When tetragonal HfTi2Ag3 in #123 (on the lattice of HfTi2Zn3) is calculated with r2SCAN meta-GGA, the net magnetic moment μ is 0.50 Bohr magnetons per atom.

We ran DFT (PBEsol) on cubic ScCo2Al in #225 (on the lattice of ScCo2Sn) and found that its net magnetic moment μ is 0.00 Bohr magnetons per atom.

When monoclinic Eu4O4SeS in #12 is calculated with DFT (PBEsol), the net magnetic moment μ is 2.40 Bohr magnetons per atom.

We ran DFT (PBEsol) on cubic InNiBi in #216 (on the lattice of InNiSb) and found that its net magnetic moment μ is 0.00 Bohr magnetons per atom.

When rhombohedral TaIrCoAl in #160 (-3% biaxial strain in the (110) plane, other dimensions held) is calculated with HSE06 hybrid DFT, the net magnetic moment μ is 0.00 Bohr magnetons per atom.

When tetragonal CeTaSbO in #129 is calculated with PBEsol+U, the net magnetic moment μ is 0.17 Bohr magnetons per atom.

When trigonal VSnS2Se2 in #164 is calculated with DFT-LDA, the net magnetic moment μ is 0.11 Bohr magnetons per atom.

We ran TASK on cubic BaSrMnWO6 in #216 and found that its net magnetic moment μ is 0.50 Bohr magnetons per atom.

When L12 TiCo3 in Pm-3m (-1.2% biaxial strain in the (110) plane) is calculated with DFT-LDA, the net magnetic moment μ is 0.12 Bohr magnetons per atom.

We ran HSE06 hybrid DFT on orthorhombic FeC2 in #65 (on the lattice of FeB2) and found that its net magnetic moment μ is 0.67 Bohr magnetons per atom.

We ran r²SCAN-L on cubic ScPtCo4 in #216 and found that its net magnetic moment μ is 1.08 Bohr magnetons per atom.

When tetragonal Pd3FeZn2 in #123 (on the lattice of Pd3FeCu2) is calculated with HSE06 hybrid DFT, the net magnetic moment μ is 0.62 Bohr magnetons per atom.

We ran PBEsol+SOC on tetragonal Li3UO4 in #139 and found that its net magnetic moment μ is 0.10 Bohr magnetons per atom.

We ran DFT-LDA on Ti2S3 in C2/m (on the lattice of Sc2S3) and found that its net magnetic moment μ is 0.07 Bohr magnetons per atom.

When Zr2VFe3 in R-3m is calculated with optB88-vdW+SOC (remark: doubtful), the net magnetic moment μ is 0.48 Bohr magnetons per atom.

We ran optB86b-vdW on tetragonal TiCo2Al2 in #139 (at 6 GPa) and found that its net magnetic moment μ is 0.49 Bohr magnetons per atom.

When La6IrO12 in R-3 (+1.6% uniaxial strain along [0001]) is calculated with r²SCAN+D3(BJ)-ATM, the net magnetic moment μ is 0.16 Bohr magnetons per atom.

When rhombohedral Ta2VFe3 in #166 is calculated with DFT (PBEsol), the net magnetic moment μ is 0.36 Bohr magnetons per atom.

When CaFeOS in P21 (-1.2% biaxial strain in the (100) plane) is calculated with DFT (PBEsol), the net magnetic moment μ is 0.00 Bohr magnetons per atom.

We ran r2SCAN meta-GGA on tetragonal LaCoNiAs2 in #119 (-3% uniaxial strain along [001]) (remark: doubtful: it relaxed to a cell whose proportions differ from the given one's by over 8%) and found that its net magnetic moment μ is 0.37 Bohr magnetons per atom.

When trigonal ScIrCoO6 in #149 (on the lattice of LaIrCoO6) is calculated with DFT (PBEsol), the net magnetic moment μ is 0.32 Bohr magnetons per atom.

When BaIrF6 in R-3m (-0.75% biaxial strain in the (11-20) plane) is calculated with r2SCAN meta-GGA, the net magnetic moment μ is 0.12 Bohr magnetons per atom.

When trigonal MnTe2 in #164 is calculated with PBEsol+SOC, the net magnetic moment μ is 1.04 Bohr magnetons per atom.

We ran DFT (PBEsol) on orthorhombic Rh2Ni3 in #71 (-0.5% biaxial strain in the (100) plane) (remark: doubtful: two programs disagree under PBEsol) and found that its net magnetic moment μ is 0.16 Bohr magnetons per atom.

We ran PBEsol+SOC on tetragonal Fe4Ir in #87 (+3% uniaxial strain along [110]) and found that its net magnetic moment μ is 2.18 Bohr magnetons per atom.

We ran HSE06 hybrid DFT on rhombohedral Ni5Pb in #155 and found that its net magnetic moment μ is 0.52 Bohr magnetons per atom.

We ran HSE06 hybrid DFT on tetragonal MnNiCu2 in #139 (on the lattice of MnPtCu2) and found that its net magnetic moment μ is 1.26 Bohr magnetons per atom.

We ran r²SCAN+SOC on cubic FeAl in #221 and found that its net magnetic moment μ is 0.38 Bohr magnetons per atom.

We ran DFT-LDA on rhombohedral MnS2 in #166 and found that its net magnetic moment μ is 0.93 Bohr magnetons per atom.

We ran DFT (PBEsol) on M'-GdTaO4 (+1% biaxial strain in the (001) plane) and found that its net magnetic moment μ is 1.17 Bohr magnetons per atom. Measurements on unstrained GdTaO4 (C2/c) find a saturation moment per atom of 1.147 μB (powder, saturating magnetisation at 2 K and 9 T).

When tetragonal Fe6PbSi in #123 is calculated with SOGGA11, the net magnetic moment μ is 1.50 Bohr magnetons per atom.

When trigonal ReNb2S2Se4 in #156 is calculated with DFT-LDA, the net magnetic moment μ is 0.00 Bohr magnetons per atom.